Computed values

r2SCAN+rVV10 run on PbPdF4 in I4/mcm finished: volume = 15.4 Å³/atom
r2SCAN+rVV10 run on Li2ZnSi in P6_3/mmc, no. 194 finished: volume = 15.5 Å³/atom; vs expt.: Li2ZnSi (P-3m1): volume = 16.06 Å³/atom (diffraction)
r2SCAN+D4 run on β-zirconium nitride bromide finished: volume = 18.9 Å³/atom; vs expt.: ZrNBr (Pmmn): volume = 21.37 Å³/atom (diffraction)
r2SCAN+rVV10 run on tetrapalladium sulfide in P-42_1c, no. 114 finished: volume = 14.7 Å³/atom
r2SCAN+rVV10 run on Rb2CdSiTe4 in C2 finished: volume = 38.2 Å³/atom
r²SCAN run on terbium dihydride in Fm-3m, no. 225 finished: volume = 11.9 Å³/atom; vs expt.: volume = 12.03 Å³/atom (diffraction)
HSE06+D3 run on InAlS3 in P2_1, no. 4 finished: volume = 22.8 Å³/atom
HSE run on GaSbO4 in Cmmm finished: volume = 10.8 Å³/atom
r²SCAN run on RbCaIrH6 in P3m1 finished: volume = 14.4 Å³/atom
r²SCAN run on Ba3Sr2Ge3 in I4cm, no. 108 finished: volume = 36.0 Å³/atom
GGA-PBEsol run on CaAgAl2 in R-3m finished: volume = 19.8 Å³/atom
r²SCAN run on HfRe2 in P6_3/mmc, no. 194 finished: volume = 17.1 Å³/atom
r2SCAN+rVV10 run on SrMgSbAs in Imm2 finished: volume = 27.0 Å³/atom
r²SCAN run on KSnF3 in Pnma finished: volume = 18.7 Å³/atom; vs expt.: KSnF3 (P-1): volume = 19.00 Å³/atom (293 K, diffraction)
r²SCAN run on CrOsAs4 in P2/m finished: volume = 17.4 Å³/atom
r2SCAN+rVV10 run on Pb3Ti2O7 in Pmmn finished: volume = 14.3 Å³/atom
r²SCAN run on Rb2SrGeO4 in Pc, no. 7 finished: volume = 20.7 Å³/atom
r2SCAN+rVV10 run on Hg2MoO4·H2O in C2/c finished: volume = 14.8 Å³/atom
r2SCAN+rVV10 run on LiTiTe2 in P-3m1, no. 164 finished: volume = 23.6 Å³/atom
optB86b-vdW run on AgAuCl4 in I-4 finished: volume = 26.9 Å³/atom; vs expt.: AgAuCl4 (C2/c): volume = 24.88 Å³/atom (diffraction)
r2SCAN+rVV10 run on KBaSb in F-43m finished: volume = 45.9 Å³/atom
r2SCAN+rVV10 run on Sn2P2BrCl in P2_1, no. 4 finished: volume = 26.7 Å³/atom
HSE run on RbY2CuS4 in Cmcm, no. 63 finished: volume = 23.5 Å³/atom
r2SCAN+rVV10 run on PdPtGe2Se2 in P2_1, no. 4 finished: volume = 18.4 Å³/atom
r2SCAN+rVV10 run on LiCaLaSe3 in Cmcm, no. 63 finished: volume = 26.1 Å³/atom
r²SCAN run on PtGeSb in P21/c finished: volume = 20.6 Å³/atom
r2SCAN+rVV10 run on GeSiCl in P-3m1, no. 164 finished: volume = 24.2 Å³/atom
r2SCAN+D4 run on rhombohedral molybdenum(IV) sulfide finished: volume = 18.1 Å³/atom; vs expt.: volume = 17.68 Å³/atom (diffraction)
r²SCAN run on CaCuZnP2 in P3m1 finished: volume = 18.1 Å³/atom
r²SCAN run on CsZnBr3 in R3m, no. 160 finished: volume = 36.3 Å³/atom
r²SCAN run on Sr6HgRe12O48 in P222, no. 16 finished: volume = 19.8 Å³/atom
r²SCAN run on tungstic oxide in R3, no. 146 finished: volume = 17.0 Å³/atom; vs expt.: WO3 (P21/c): volume = 13.22 Å³/atom (diffraction)